isotropic Eliashberg theory in r²SCAN run on trigonal Al₄Ga₂Ag₃ (No. 164), spin-orbit: if heavy finished: superconducting temperature by isotropic Eliashberg theory = 0.6 K
isotropic Eliashberg theory in r²SCAN run on tetragonal TcMo₂ (No. 139) finished: superconducting temperature by isotropic Eliashberg theory = 16.3 K
isotropic Eliashberg theory in r²SCAN run on trigonal Ti₆O (No. 163) finished: superconducting temperature by isotropic Eliashberg theory = 0.9 K
isotropic Eliashberg theory in PBEsol run on hexagonal BaGe₃ (No. 194) finished: superconducting temperature by isotropic Eliashberg theory = 4.6 K [measured: superconducting temperature 4 K (P63/mmc)]
isotropic Eliashberg theory in r²SCAN run on hexagonal Ir₃Nb₂Zr₃ (No. 193) finished: superconducting temperature by isotropic Eliashberg theory = 1.5 K
isotropic Eliashberg theory in r²SCAN run on hexagonal Ti₃InN₂ (No. 194) finished: superconducting temperature by isotropic Eliashberg theory = 7.5 K
isotropic Eliashberg theory in r²SCAN run on orthorhombic Nb₂Ge (No. 70) finished: superconducting temperature by isotropic Eliashberg theory = 5.9 K [measured: Nb2Ge (phase not stated): superconducting temperature 1.9 K]
isotropic Eliashberg theory in r²SCAN run on rhombohedral Nb₇Zr (No. 166) finished: superconducting temperature by isotropic Eliashberg theory = 20.2 K
Eliashberg theory (on r²SCAN's linear response, with PBEsol's spin-orbit correction) run on W5SiB2 (I4/mcm), spin-orbit: if heavy finished: superconducting temperature by isotropic Eliashberg theory = 6.1 K, superconducting temperature by anisotropic Eliashberg theory in r2SCAN, with any correction for spin-orbit coupling = 6.2 K, electron-phonon coupling λ = 0.75, logarithmic mean energy of the phonons that couple in r2SCAN, with any correction for spin-orbit coupling = 17.9 meV, Sommerfeld coefficient γ in r2SCAN, with any correction for spin-orbit coupling = 15.07 mJ/(mol K²), London penetration depth without defects in r2SCAN, with any correction for spin-orbit coupling = 58 nm [measured: superconducting temperature 5.8 K (Mo5SiB2 type (T2), polycrystal, SQUID magnetic susceptibility)]
isotropic Eliashberg theory in r²SCAN run on tetragonal Th₄NdAs₅ (No. 87) finished: superconducting temperature by isotropic Eliashberg theory = 0.0 K
isotropic Eliashberg theory in r²SCAN run on tetragonal Bi₂Pb₃Pd (No. 129) finished: superconducting temperature by isotropic Eliashberg theory = 6.3 K
isotropic Eliashberg theory in r²SCAN run on hexagonal strontium disilicide (No. 194), spin-orbit: if heavy finished: superconducting temperature by isotropic Eliashberg theory = 0.5 K [measured: SrSi2 (I41/amd): superconducting temperature 3.1 K]
Eliashberg theory (on r²SCAN's linear response, with PBEsol's spin-orbit correction) run on rhombohedral HfLaN₂ (No. 166), spin-orbit: if heavy finished: superconducting temperature by isotropic Eliashberg theory = 2.8 K, superconducting temperature by anisotropic Eliashberg theory in r2SCAN, with any correction for spin-orbit coupling = 3.0 K, electron-phonon coupling λ = 0.55, logarithmic mean energy of the phonons that couple in r2SCAN, with any correction for spin-orbit coupling = 24.6 meV, Sommerfeld coefficient γ in r2SCAN, with any correction for spin-orbit coupling = 3.91 mJ/(mol K²), London penetration depth without defects in r2SCAN, with any correction for spin-orbit coupling = 46 nm
isotropic Eliashberg theory in PBEsol run on tetragonal MoNb₂Ge₂ (No. 127) finished: superconducting temperature by isotropic Eliashberg theory = 3.8 K
isotropic Eliashberg theory in r²SCAN run on hexagonal InZr₂N (No. 194) finished: superconducting temperature by isotropic Eliashberg theory = 0.5 K
isotropic Eliashberg theory in r²SCAN run on hexagonal NbMg₂B₆ (No. 191), spin-orbit: if heavy finished: superconducting temperature by isotropic Eliashberg theory = 0.5 K
isotropic Eliashberg theory in r²SCAN run on orthorhombic Ni₂Er₂Si₃ (No. 63) finished: superconducting temperature by isotropic Eliashberg theory = 0.1 K
isotropic Eliashberg theory in r²SCAN run on orthorhombic barium monogermanide (No. 63), spin-orbit: if heavy finished: superconducting temperature by isotropic Eliashberg theory = 0.0 K
Eliashberg theory (on r²SCAN's linear response, with PBEsol's spin-orbit correction) run on rhombohedral Ta₂B₂C (No. 166), spin-orbit: if heavy finished: superconducting temperature by isotropic Eliashberg theory = 6.5 K, superconducting temperature by anisotropic Eliashberg theory in r2SCAN, with any correction for spin-orbit coupling = 6.8 K, electron-phonon coupling λ = 0.70, logarithmic mean energy of the phonons that couple in r2SCAN, with any correction for spin-orbit coupling = 25.4 meV, Sommerfeld coefficient γ in r2SCAN, with any correction for spin-orbit coupling = 5.60 mJ/(mol K²), London penetration depth without defects in r2SCAN, with any correction for spin-orbit coupling = 40 nm
isotropic Eliashberg theory in r²SCAN run on rhombohedral TaTi₂Hf₃N₆ (No. 160) finished: superconducting temperature by isotropic Eliashberg theory = 8.0 K
isotropic Eliashberg theory in r²SCAN run on monoclinic Ti₈C₄N₃ (No. 12) finished: superconducting temperature by isotropic Eliashberg theory = 0.1 K
isotropic Eliashberg theory in r²SCAN run on In2GaS4 (Fd-3m), spin-orbit: if heavy finished: superconducting temperature by isotropic Eliashberg theory = 4.5 K
isotropic Eliashberg theory in r²SCAN run on rhombohedral CdYLa₆ (No. 155), spin-orbit: if heavy finished: superconducting temperature by isotropic Eliashberg theory = 9.0 K
isotropic Eliashberg theory in r²SCAN run on trigonal Mg₆B₂N (No. 164), spin-orbit: if heavy finished: superconducting temperature by isotropic Eliashberg theory = 0.0 K